DFT results

Within G₀W₀@r2SCAN, defect chalcopyrite Al2Se4Zn is found to have a theoretical E_g (G0W0) of 3.97 eV. Experimentally, Al2Se4Zn (I-4) has a band gap of 3.52 eV (13 K, optical energy gap).